Calculated properties

We ran DFT-PBE on the (001) orthorhombic HfTi<sub>2</sub>V<sub>2</sub>N<sub>5</sub> surface (Immm) (15.0 Å film) and found that its WF is 2.76 eV.
When a nanosheet of monoclinic ordered GeS<sub>0.5</sub>Se<sub>0.5</sub> (Pm) (2 layers) is calculated with GLLB-SC, the CBM effective mass is 0.26 m0.
When the (101) ThCr2Si2-type SrCo<sub>2</sub>P<sub>2</sub> surface (7.1 Å film) is calculated with SevenNet-0 (machine-learned potential), the E<sub>surf</sub> is 0.81 J/m2.
We ran DFT (r2SCAN) on the (101) epsilon-TiH<sub>2</sub> surface (10.2 Å film) (remark: doubtful: it includes the strain energy of another functional's geometry) and found that its E<sub>surf</sub> is 1.36 J/m2.
When orthorhombic ZnCd<sub>3</sub>S<sub>3</sub>Se (Amm2) is calculated with PBE+D3, the directionally averaged hole effective mass (harmonic mean) is 0.266 m0 and the highest phonon frequency at q = 0 for the cell used in the calculation is 298.3 cm-1.
When a nanosheet of monoclinic ordered W<sub>0.5</sub>Mo<sub>0.5</sub>S<sub>2</sub> (Cm) (2 layers) is calculated with PBE+D3(BJ), the cleaving energy is 0.56 J/m2.
We ran DFT-PBEsol on a neutral Mg vacancy in rutile MgF2 (P42/mnm) (under -2.4% of biaxial strain in the (001) plane, 24-atom cell, Mg-rich) and found that its formation enthalpy is 12.96 eV.
We ran PET-OMAD-S (machine-learned potential) on orthorhombic Pt<sub>2</sub>AgCu<sub>3</sub> (Amm2) and found that its mean atomic volume is 13.5 Å³/atom.
We ran r2SCAN+D3(BJ) on tetragonal ordered Si<sub>2.5</sub>Ge<sub>0.5</sub>N<sub>4</sub> (I-4) (remark: doubtful: it includes the strain energy of another functional's geometry) and found that its mixing enthalpy with respect to I-43d Si<sub>3</sub>N<sub>4</sub> and I-43d Ge<sub>3</sub>N<sub>4</sub> is 4.248 meV/atom.
When the (11-20) rhombohedral FeCoSi<sub>4</sub> surface (R-3m) (7.6 Å film) is calculated with DFT-PBE (remark: doubtful), the calculated VBM–CBM gap is 0.00 eV.
We ran SCAN on a neutral Os vacancy in CsOs2O6 (I41/amd) (36-atom cell) (remark: doubtful: the average over energy may be far from the value at the Fermi level itself, and can even change the other way) and found that its D(E) averaged from about 0.4 eV below to about 0.4 eV above E<sub>F</sub> is 0.448 states/eV per atom.
When the (10-10) trigonal Ni<sub>2</sub>In<sub>3</sub> surface (P-3m1) (7.7 Å film) is calculated with DFT-PBE, the WF is 4.25 eV.
We ran DFT-PBE on orthorhombic ordered Hf<sub>0.25</sub>Zr<sub>0.75</sub>O<sub>2</sub> (Immm) and found that its calculated largest energy gap near the Fermi level is 3.592 eV and its calculated occupied-unoccupied gap is 3.592 eV.
When the (11-20) rhombohedral B<sub>2</sub>NP surface (R3m) (8.7 Å film) is calculated with HSE06@PBE, the valence band maximum below the vacuum level is 5.22 eV.
We ran PBE+D3(BJ) on a sheet of CdCl2 (P-4m2) (1 layer) and found that its cleaving energy is 0.18 J/m2.
We ran DFT-PBEsol on the (11-20) trigonal CSi<sub>3</sub> surface (P3m1) (10.1 Å film) and found that its D(E) averaged from about 0.2 eV below to about 0.2 eV above E<sub>F</sub> is 0.180 states/eV per atom.
We ran PBE+D3(BJ) on neutral interstitial N in CuAu-ordered Al<sub>0.5</sub>Ga<sub>0.5</sub>N (32-atom cell) and found that its net magnetic moment of the simulation cell (spin only) is 1 μ_B and its maximum local spin moment is 0.522 μ_B.
When the (10-10) trigonal Mg<sub>2</sub>CdZn<sub>3</sub>O<sub>6</sub> surface (P31m) (14.9 Å film) is calculated with DFT-PBEsol, the E<sub>surf</sub> is 1.17 J/m2.
We ran DFT (r2SCAN) on orthorhombic ordered Sn<sub>0.25</sub>Si<sub>0.75</sub> (Pmn2<sub>1</sub>) and found that its lattice parameter a is 4.037 Å, its unit cell dimension b is 8.098 Å and its length of lattice vector c is 5.713 Å.
When trigonal ScIn<sub>2</sub>Al<sub>3</sub>N<sub>6</sub> (P31m) is calculated with DFT-PBEsol (remark: doubtful), the directionally averaged hole effective mass (harmonic mean) is 2.761 m0.
We ran revPBE on Ag3Pt (Pm-3m) and found that its mean atomic volume is 17.5 Å³/atom.
Measurements on GaSe (phase not stated) find a formation enthalpy of -145 kJ/mol (single crystal, 298.15 K, combustion and synthesis calorimetry). When hexagonal GaSe (P6<sub>3</sub>/mmc) is calculated with rSCAN (remark: doubtful: it includes the strain energy of another functional's geometry), the formation energy per atom is -0.38 eV/atom.
We ran DFT-PBEsol on the (010) surface of Na2CeYSe4 (C2/m) (4.2 Å film) and found that its maximum local spin moment is 0.971 μ_B.
When cubic ordered Hf<sub>0.5</sub>Zr<sub>0.5</sub>Mo<sub>2</sub> (F-43m) is calculated with DFT (LDA), the D(E) averaged from about 0.4 eV below to about 0.4 eV above E<sub>F</sub> is 0.605 states/eV per atom.
We ran LAK on GeSe2 (Fdd2) and found that its CBM effective mass is 1.23 m0.
Experiment gives Mg0.5Zn0.5O (alloy, P63mc) a band gap of 4.5 eV (film). When rhombohedral ordered Mg<sub>0.5</sub>Zn<sub>0.5</sub>O (R-3m) (under -3% of biaxial strain in the (0001) plane ({111} on the underlying cubic axes)) is calculated with hybrid DFT (HSE06), the calculated largest energy gap near the Fermi level is 4.631 eV and the calculated occupied-unoccupied gap is 4.631 eV.
When the (110) L10 AuCu surface (P4/mmm) (6.1 Å film) is calculated with DFT-PBEsol, the D(E) averaged from about 0.2 eV below to about 0.2 eV above E<sub>F</sub> is 0.328 states/eV per atom.
We ran DFT-PBE on orthorhombic Y<sub>3</sub>SbAs<sub>2</sub> (Immm) and found that its mass density is 5.640 g/cm3, its mean nearest-neighbour distance is 2.922 Å, its lattice parameter a is 4.189 Å, its unit cell dimension b is 5.976 Å, its length of lattice vector c is 12.66 Å and its average bond length from Sb to its 6 closest atoms is 3.044 Å.
We ran DFT-PBE on the (100) monoclinic Sc<sub>5</sub>AlN<sub>6</sub> surface (C2/m) (6.7 Å film) and found that its EA is 2.79 eV.
We ran MACE-MPA-0 (machine-learned potential) on rhombohedral AuGaTe<sub>2</sub> (R3m) and found that its formation energy per atom is -0.21 eV/atom.
We ran EAM (force field) on the (010) orthorhombic ordered W<sub>0.5</sub>Mo<sub>0.5</sub> surface (Cmme) (8.9 Å film) and found that its E<sub>surf</sub> is 2.36 J/m2.
When the (001) surface of MoGe2 (Pnma) (8.5 Å film) is calculated with DFT-PBEsol, the WF is 4.04 eV.